| Crystal | Space group | Functional | Result | measured |
|---|---|---|---|---|
| YOBr | R-3m | hybrid DFT (HSE06) | calculated direct band gap 5.36 eV | - |
| PbLu2I2 | P-3m1 | optB86b-vdW | density 7.98 g/cc; electronic density of states at the Fermi level N(E_F) 0.115 per eV per atom | - |
| NiCd4 | Im-3m | DFT (r2SCAN) | lowest principal value of ρ_e-ph at 300 K from the r2SCAN functional 22.81 μΩ·cm; resistivity anisotropy ρ_max/ρ_min (r2SCAN) 1; r2SCAN electron-phonon resistivity at 77 K in the Ziman approximation 4.69 μΩ·cm; r2SCAN phonon-limited TCR at 300 K 0.35 % per K; r2SCAN Drude scattering time τ at 300 K 24.1 fs; r2SCAN plasma frequency 2.98 eV | - |
| c-BN | - | DFT (r2SCAN) | cell volume per atom 5.9 Å³/atom | volume 5.91 Å³/atom (diffraction) |